Calculated properties

HSE06@PBE run on ZnTe (F-43m), (110) surface, 6.4 Å film finished: ionization potential = 5.69 eV; vs experimental value: ionisation energy = 5.75 eV ((110) face)
PET-OMat-S (machine-learned potential) run on GeSc2Se2Te2 (Imm2), (100) surface, 8.4 Å film finished: surface energy γ = 0.18 J/m2
r2SCAN+D3(BJ) run on In2TeSe (R3m), sheet, 2 layers (remark: doubtful) finished: electron affinity χ = 4.10 eV
DFT-LDA run on NiPt2Pd3Si3 (Amm2) (remark: doubtful: it includes the strain energy of another functional's geometry) finished: ΔE_mix vs. Amm2 PtPdSi and Amm2 NiPdSi = -29.13 meV atom⁻¹
GGA-PBEsol run on Sc2BC2 (I4/mmm) finished: near-Fermi-level density of states (DOS, window half-width ≈ 0.4 eV) = 0.359 states/eV per atom
GGA-PBE run on IrPd2NiGe2 (P21/m) finished: lowest Γ-point phonon frequency excluding acoustic modes (imaginary reported as negative) = 64.72 1/cm
GGA-PBEsol run on TiAl2 (Cmmm) finished: near-Fermi-level density of states (DOS, window half-width ≈ 0.4 eV) = 0.486 states/eV per atom
HSE06 hybrid DFT run on CuCl (P42/ncm), 2D sheet, thickness of 2 layers finished: electron affinity χ = 2.94 eV
MACE-MPA-0 (machine-learned potential) run on ScAlN2 (R-3m), neutral N_Al, supercell size: 28 atoms, reference: pure elements finished: formation energy = 8.39 eV
PW91 run on PtTe (R-3m), with +1% equibiaxial strain applied parallel to (0001) finished: near-Fermi-level density of states (DOS, window half-width ≈ 0.4 eV) = 0.453 states/eV per atom
PBE+D3(BJ) run on CrSiTe3 (R-3) finished: unit cell dimension a = 6.743 Å, unit cell dimension c = 19.82 Å; vs experimental value: a = 6.761, c = 20.665 Å (trigonal layered van der Waals, 300 K, hexagonal setting, synchrotron powder XRD)
HSEsol run on mohite (Cu2SnS3), (010) surface plane, 5.8-Å-thick slab finished: electron affinity χ = 4.81 eV
DFT-LDA run on Si2GeC (P63mc) finished: near-Fermi-level density of states (DOS, window half-width ≈ 0.4 eV) = 0.199 states/eV per atom
PET-OMat-S (machine-learned potential) run on SrAgNiAs2 (I-4m2) finished: atomic volume = 20.1 Å³ per atom
optB86b-vdW run on HfSiC2 (P3m1), Ga_Si (site 1 of 2), site fraction 1/18 (remark: doubtful: it includes the strain energy of another functional's geometry) finished: substitution energy = 1.74 eV
GGA-PBEsol run on TaNbO5 (Pm), N_O (site 3 of 5), 10% N doping (remark: doubtful: the moment doesn't fit the electron count, so bands are partly filled on this k-mesh) finished: total spin magnetic moment of the cell = 0.760 Bohr magnetons, largest single-site spin moment (m_max) = 0.388 Bohr magnetons
GGA-PBE run on trigonal In2BAs3 (P3m1, #156), Zn replacing B, at a (0001) biaxial strain of +3% (ordered structure's axes), site fraction 1/4 finished: unit cell dimension a = 4.190 Å
PW91 run on rhombohedral Sb (R-3m) finished: atomic volume = 31.6 Å³ per atom; vs experimental value: volume = 29.99 Å³/atom (78 K, diffraction)
GGA-PBEsol run on La3YO6 (P3m1), N_O (site 4 of 6), site fraction 1/18 finished: total spin magnetic moment of the cell = 1 Bohr magnetons, largest single-site spin moment (m_max) = 0.579 Bohr magnetons
PBE+D3 run on AgP2(001) (P21/c), 14.5-Å-thick slab finished: electron affinity χ = 4.99 eV
GGA-PBE run on AlB2-type YB2 (P6/mmm), neutral B_i, biaxially strained by -1% in the (0001) plane, cell of 36 atoms finished: maximum atomic displacement in the host lattice = 0.900 Å
r2SCAN meta-GGA run on MgZnGe2O6 (R3), neutral Mg_i, supercell size: 40 atoms, reference: pure elements (remark: doubtful: it includes the strain energy of another functional's geometry) finished: formation energy = 2.20 eV
GGA-PBEsol run on MgFeF4, film, in (100) orientation,, approximately 10 Å in thickness, {110}-oriented in the parent tetragonal frame, hydrogen in place of the outermost fluorine finished: E_vac − E_F = 4.84 eV
GGA-PBEsol run on AgCl(10-10) (P63mc), 3.6-Å-thick slab finished: average nearest-neighbor distance = 2.453 Å, geometric slab thickness excluding atomic radii = 1.728 Å, min. internuclear distance = 2.453 Å
GGA-PBEsol run on chalcopyrite CuInSe2(110), 10.2-Å-thick slab finished: average nearest-neighbor distance = 2.414 Å, geometric slab thickness excluding atomic radii = 8.711 Å, min. internuclear distance = 2.308 Å
GGA-PBEsol run on CuAl2 (Cmmm) finished: near-Fermi-level density of states (DOS, window half-width ≈ 0.2 eV) = 0.345 states/eV per atom
optB88-vdW run on MoSeTe (Pm) finished: formation energy = -0.37 eV/atom
DFT-LDA run on TaNbW2S8 (Imm2), neutral V_W, supercell size: 24 atoms, reference: pure elements (remark: doubtful: it includes the strain energy of another functional's geometry) finished: formation energy = 6.19 eV
r2SCAN meta-GGA run on delta-Pd2Al3, neutral V_Al (11-fold site), 30-atom simulation cell, Pd-rich chemical potentials (remark: doubtful: it includes the strain energy of another functional's geometry) finished: formation energy = 1.28 eV
HSE06@PBE run on GeO (P4/nmm), 2D sheet, thickness of 5 layers finished: calculated lowest direct bandgap = 2.028 eV
GGA-PBE run on VAg3 (Pm-3m) finished: atomic volume = 17.6 Å³ per atom
GGA-PBEsol run on TaNbP2O10 (P4mm) finished: m_e* = 1.50 mₑ